{"compound": "As1 C1 Nb1 Ti1", "space_group": "No. 164", "system": "neutral Nb_{As}, 32-site supercell", "method": "HSE06", "density of electronic states g(E) within roughly 0.4 eV on either side of the Fermi level [states/eV per atom]": 0.286}
{"compound": "Co1 Cu1 F6", "space_group": "No. 12", "system": "Cd_{Cu}, 1/4 substitution", "method": "r2SCAN+rVV10", "substitution energy E_sub [eV]": -0.96}
{"compound": "Ag1 Cu3 Li4 O8 Sr4", "space_group": "No. 6", "method": "evGW0@PBEsol", "computed Eg [eV]": 3.14}
{"compound": "Cd2 Cs1 K1 Sb2", "space_group": "No. 164", "system": "(11-20) facet, 9.6 Å thick", "method": "PBEsol", "E_vac − E_VBM [eV]": 3.75}
{"compound": "I5 In4 Tl1", "space_group": "No. 71", "system": "(100) facet, 7.2 Å thick", "method": "WC", "E_vac − E_VBM [eV]": 4.53}
{"compound": "Cd2 Sr1", "space_group": "No. 74", "system": "(110) facet, 4.3 Å thick", "method": "WC", "E_surf [J/m2]": 0.91}
{"compound": "In1 Sr2", "space_group": "No. 139", "system": "neutral In_{Sr}, 27-site supercell", "method": "PBEsol", "density of electronic states g(E) within roughly 0.4 eV on either side of the Fermi level [states/eV per atom]": 0.767}
{"compound": "VNi", "space_group": "Pnma", "system": "Ti substituting for V (10-fold site), 1 in 16", "method": "HSE06", "substitution energy E_sub [eV]": -0.72}
{"compound": "Al1 Ni6 Ta1", "space_group": "No. 123", "method": "PBEsol", "density of electronic states g(E) within roughly 0.4 eV on either side of the Fermi level [states/eV per atom]": 0.343}
{"compound": "beta-molybdenum digermanide", "system": "(100) facet, 6.6 Å thick", "observed": "bulk MoGe2 (phase not stated): band gap 0 eV (metallic, no gap)", "method": "HSE06", "computed Eg [eV]": 0.00}
{"compound": "SrIrIn2", "system": "(001) film, about 8 Å thick, with Al for the outermost In", "method": "LDA", "remark": "doubtful", "work function Φ [eV]": 3.67}
{"compound": "Mg3 O6 Ru1", "space_group": "No. 148", "method": "PBEsol+DMFT", "largest lasting magnetic moment of any d shell in the paramagnetic regime [Bohr magnetons]": 1.947, "largest instantaneous d-shell moment m_inst [Bohr magnetons]": 2.400}
{"compound": "W2C", "space_group": "P-31m", "system": "(11-20) surface, 7.8 Å film", "method": "HSE06", "remark": "doubtful: it includes the strain energy of another functional's geometry", "E_surf [J/m2]": 3.61}
{"compound": "Nb14VSn", "space_group": "P4/mmm", "system": "Zr substituting for Nb (site 3 of 5), 1 in 28", "method": "PBEsol", "density of electronic states g(E) within roughly 0.4 eV on either side of the Fermi level [states/eV per atom]": 1.160}
{"compound": "Li3AsSSe3", "space_group": "Cm", "method": "HSE06", "computed Eg [eV]": 2.61}
{"compound": "antiperovskite Sc3InN", "observed": "a = 4.45 Å (powder)", "method": "r2SCAN", "unit-cell parameter a [Å]": 4.455}